DFT results

trigonal PbGeCl<sub>6</sub> (space group P312) was studied in PBE+D3(BJ), where its calculated bandgap energy equals 2.07 eV.
monoclinic H<sub>4</sub>SnN<sub>2</sub>F<sub>2</sub> (space group C2/m) (+0.75% [001]/[010] shear strain) was studied in r²SCAN+D3(BJ), where its average distance from each atom to its closest neighbor equals 1.310 angstrom, its d<sub>min</sub>(Sn–first shell) equals 2.021 angstrom and its largest Sn–ligand distance in the first coordination shell equals 2.151 angstrom.
trigonal CdZnTe<sub>2</sub> (space group P3m1) ((0001)-plane biaxial strain: +0.5%) was studied in bond-order (force field) (remark: without LO-TO splitting), where its ω<sub>max</sub>(Γ) equals 224 cm^-1.
anatase-type tin(IV) oxide (space group I4<sub>1</sub>/amd) (uniaxial strain ∥ [001]: +3%, transverse dimensions constant) was studied in GW (G0W0@PBE), where its calculated bandgap energy equals 3.05 eV. In experiments on unstrained SnO2 (P42/mnm), the band gap is 3.6 eV (0 K).
trigonal WNbAl<sub>10</sub> (space group P312) (-2% uniaxial strain parallel to [0001]) was studied in GGA-PBEsol, where its average strain perpendicular to the loading direction equals 0.498 %.
Within WC, tetragonal CsPbClBr<sub>2</sub> (space group P4/mmm) (0.5 GPa) is found to have a V/N of 38.5 Å³/atom.
GaAlN2 (space group R3m) was studied in AM05, where its effective mass of electrons equals 0.22 m_0.
A 2D sheet of scandium orthoaluminate (ScAlO<sub>3</sub>) was studied in GGA-PBEsol (remark: doubtful), where its VBM depth below vacuum equals 7.97 eV.
β-GaSe (space group P63/mmc) (+1.6% biaxial strain in the (0001) plane) was studied in PBE+D3(BJ) (remark: without LO-TO splitting), where its ω<sub>max</sub>(Γ) equals 300 cm^-1. Measurements on unstrained GaSe (hexagonal layered (beta), P63/mmc) find a highest zone-centre phonon of 306.4 cm⁻¹ (single crystal, Raman scattering).
Within GGA-PBE, hexagonal NdFeAgSi<sub>3</sub> (space group P-6m2) is found to have a magnetic moment per atom of 0.57 Bohr magnetons per atom.
Within rev-vdW-DF2, Nb2Sn2S5Se3 (space group Cm) is found to have a calculated bandgap energy of 0.00 eV.
TaW2N3 (space group P-6m2) (-1% uniaxial strain along [0001]) was studied in CHGNet 0.3.0 (machine-learned potential), where its energy relative to the unstrained structure equals 1.141 meV per atom and its longitudinal stress in uniaxial tension (+) or compression (−) equals -3.281 GPa.
Within DFT-LDA, Cu2CdWO4 (space group I4mm) is found to have a calculated smallest direct gap of 0.526 eV.
HgZnS2 (space group P3m1) (-1% biaxial strain in the (10-10) plane) was studied in PBE+D3(BJ) (remark: without LO-TO splitting), where its ω<sub>max</sub>(Γ) equals 336 cm^-1.
orthorhombic InNbS<sub>4</sub> (space group Cmmm) (4 GPa) was studied in GGA-PBEsol, where its V/N equals 21.1 Å³/atom.
low-temperature 4H-strontium manganese trioxide was studied in SevenNet-0 (machine-learned potential) (remark: not the ground state), where its relative energy E<sub>rel</sub> (reference: P63/mmc structure) equals -6.25 meV per atom.